Simulation summary

Within DFT (r2SCAN), intermetallic La5Sn4 (Pnma) is found to have a G of 23.1 GPa, an E of 59.7 GPa, a lateral contraction ratio ν of 0.29, a density of 6.40 g/cm^3, a B of 48.2 GPa and an A_U of 1.3. Within r²SCAN+rVV10, dibismuth triselenide (Bi2Se3) (P21/m) is found to have a G of 13.7 GPa, an E of 35.8 GPa, a lateral contraction ratio ν of 0.31, a density of 7.06 g/cm^3, a B of 30.3 GPa and an A_U of 1.5. In experiments on Bi2Se3 (R-3m), the Young's modulus is 70 GPa (360 nm film on c-plane sapphire, nanoindentation) and the bulk modulus is 32.9 GPa (powder, equation-of-state fit). In experiments on Bi2Se3 (tetradymite, R-3m), the density is 7.51 g/cm³. Within DFT (r2SCAN), intermetallic Pd9PtZn2 (P4/mmm) is found to have a G of 50.0 GPa, an E of 137 GPa, a lateral contraction ratio ν of 0.37, a density of 12.1 g/cm^3, a B of 183 GPa and an A_U of 1.2. Cu2LaO4Sb2Te2 (I4/mmm) was studied in r²SCAN+rVV10, where its G equals 34.5 GPa, its E equals 87.6 GPa, its lateral contraction ratio ν equals 0.27, its density equals 6.91 g/cm^3, its B equals 59.8 GPa and its A_U equals 0.74. C10H10ClNO4 (P21/m) was studied in r²SCAN+rVV10, where its G equals 6.6 GPa, its E equals 17.3 GPa, its lateral contraction ratio ν equals 0.32, its density equals 1.63 g/cm^3, its B equals 13.9 GPa and its A_U equals 1.7. V4Zn5 (I4/mmm) was studied in DFT (r2SCAN), where its G equals 59.2 GPa, its E equals 151 GPa, its lateral contraction ratio ν equals 0.28, its density equals 7.13 g/cm^3, its B equals 113 GPa and its A_U equals 0.98. intermetallic Mg6AgSn (P4/mmm) was studied in DFT (r2SCAN), where its G equals 25.1 GPa, its E equals 64.3 GPa, its lateral contraction ratio ν equals 0.28, its density equals 3.67 g/cm^3, its B equals 49.0 GPa and its A_U equals 0.04. MgRuIr2 (P4/mmm) was studied in DFT (r2SCAN), where its G equals 136 GPa, its E equals 339 GPa, its lateral contraction ratio ν equals 0.25, its density equals 14.6 g/cm^3, its B equals 223 GPa and its A_U equals 0.41. half-Heusler AsHfIr (F-43m) was studied in DFT (r2SCAN), where its G equals 65.7 GPa, its E equals 175 GPa, its lateral contraction ratio ν equals 0.33, its density equals 13.1 g/cm^3, its B equals 175 GPa and its A_U equals 0.17. Within DFT (r2SCAN), O7SbSm3 (Cmcm) is found to have a G of 89.0 GPa, an E of 226 GPa, a lateral contraction ratio ν of 0.27, a density of 7.36 g/cm^3, a B of 164 GPa and an A_U of 0.06. intermetallic Co3Sn7 (Im-3m) was studied in DFT (r2SCAN), where its G equals 47.5 GPa, its E equals 124 GPa, its lateral contraction ratio ν equals 0.30, its density equals 8.69 g/cm^3, its B equals 104 GPa and its A_U equals 0.36. Within r²SCAN+rVV10, YC (C2/m) is found to have a G of 41.6 GPa, an E of 104 GPa, a lateral contraction ratio ν of 0.25, a density of 4.68 g/cm^3, a B of 59.5 GPa and an A_U of 2.1. Within DFT (r2SCAN), Ag2Ba2CuF14Mg (C2/c) is found to have a G of 21.2 GPa, an E of 57.1 GPa, a lateral contraction ratio ν of 0.35, a density of 5.18 g/cm^3, a B of 62.4 GPa and an A_U of 0.71. C14H11NO2 (P-1) was studied in r²SCAN+rVV10, where its G equals 6.7 GPa, its E equals 17.5 GPa, its lateral contraction ratio ν equals 0.30, its density equals 1.53 g/cm^3, its B equals 13.2 GPa and its A_U equals 7.1. intermetallic Y5RhAg4 (P4/mmm) was studied in DFT (r2SCAN), where its G equals 28.9 GPa, its E equals 77.3 GPa, its lateral contraction ratio ν equals 0.34, its density equals 7.07 g/cm^3, its B equals 79.0 GPa and its A_U equals 0.02. intermetallic SrAg2Ga2 (P4/nmm) was studied in DFT (r2SCAN), where its G equals 20.3 GPa, its E equals 54.8 GPa, its lateral contraction ratio ν equals 0.35, its density equals 6.73 g/cm^3, its B equals 61.1 GPa and its A_U equals 1.0. CaNi6Ga4 (P-6m2) was studied in DFT (r2SCAN), where its G equals 49.8 GPa, its E equals 133 GPa, its lateral contraction ratio ν equals 0.34, its density equals 7.45 g/cm^3, its B equals 138 GPa and its A_U equals 0.14. intermetallic Tb5Ga3 (I4/mcm) was studied in DFT (r2SCAN), where its G equals 33.6 GPa, its E equals 84.8 GPa, its lateral contraction ratio ν equals 0.26, its density equals 8.07 g/cm^3, its B equals 58.9 GPa and its A_U equals 0.65. rubidium germanium triiodide (RbGeI3) (P212121) was studied in r²SCAN+rVV10, where its G equals 8.3 GPa, its E equals 20.5 GPa, its lateral contraction ratio ν equals 0.24, its density equals 4.69 g/cm^3, its B equals 12.2 GPa and its A_U equals 1.8. Within DFT (r2SCAN), the thallium gold sulfide Tl2Au4S3 (Pmmn) is found to have a G of 9.7 GPa, an E of 26.0 GPa, a lateral contraction ratio ν of 0.34, a density of 9.69 g/cm^3, a B of 26.5 GPa and an A_U of 0.64. Mn2O4Sr2Te (Pnma) was studied in DFT (r2SCAN), where its G equals 36.7 GPa, its E equals 94.0 GPa, its lateral contraction ratio ν equals 0.28, its density equals 4.97 g/cm^3, its B equals 71.9 GPa and its A_U equals 0.30. Within DFT (r2SCAN), intermetallic ScZr2Cu3Al3 (Amm2) is found to have a G of 69.8 GPa, an E of 176 GPa, a lateral contraction ratio ν of 0.26, a density of 5.58 g/cm^3, a B of 123 GPa and an A_U of 0.78. Within DFT (r2SCAN), LaZn2In (Cmcm) is found to have a G of 41.6 GPa, an E of 103 GPa, a lateral contraction ratio ν of 0.24, a density of 7.18 g/cm^3, a B of 64.8 GPa and an A_U of 0.20. intermetallic SrCuZn2 (R3m) was studied in DFT (r2SCAN), where its G equals 23.0 GPa, its E equals 60.2 GPa, its lateral contraction ratio ν equals 0.31, its density equals 5.41 g/cm^3, its B equals 50.3 GPa and its A_U equals 3.3. Rh2ZnAl8 (C2/m) was studied in DFT (r2SCAN), where its G equals 62.7 GPa, its E equals 161 GPa, its lateral contraction ratio ν equals 0.28, its density equals 4.82 g/cm^3, its B equals 122 GPa and its A_U equals 0.21. Within DFT (r2SCAN), intermetallic Ti2CoCu (P4/mmm) is found to have a G of 67.6 GPa, an E of 176 GPa, a lateral contraction ratio ν of 0.30, a density of 6.52 g/cm^3, a B of 150 GPa and an A_U of 0.49. intermetallic NbAuZn (P4/nmm) was studied in DFT (r2SCAN), where its G equals 41.1 GPa, its E equals 113 GPa, its lateral contraction ratio ν equals 0.37, its density equals 12 g/cm^3, its B equals 150 GPa and its A_U equals 0.97. K2CuAs (Cmcm) was studied in r²SCAN+rVV10, where its G equals 12.0 GPa, its E equals 31.1 GPa, its lateral contraction ratio ν equals 0.30, its density equals 3.32 g/cm^3, its B equals 25.1 GPa and its A_U equals 2.5. Within DFT (r2SCAN), intermetallic LaYPtAu (Amm2) is found to have a G of 25.9 GPa, an E of 70.8 GPa, a lateral contraction ratio ν of 0.37, a density of 10.4 g/cm^3, a B of 87.5 GPa and an A_U of 0.38. CrPS2Se2 (C2/m) was studied in r²SCAN+rVV10, where its G equals 15.9 GPa, its E equals 40.7 GPa, its lateral contraction ratio ν equals 0.28, its density equals 3.86 g/cm^3, its B equals 22.8 GPa and its A_U equals 12. BaLaNO (Pmc21) was studied in DFT (r2SCAN), where its G equals 13.4 GPa, its E equals 37.4 GPa, its lateral contraction ratio ν equals 0.39, its density equals 5.41 g/cm^3, its B equals 49.8 GPa and its A_U equals 3.5. Within DFT (r2SCAN), intermetallic Ca2Cu3AuGa4 (P-4m2) is found to have a G of 30.3 GPa, an E of 80.8 GPa, a lateral contraction ratio ν of 0.33, a density of 6.87 g/cm^3, a B of 79.3 GPa and an A_U of 0.26.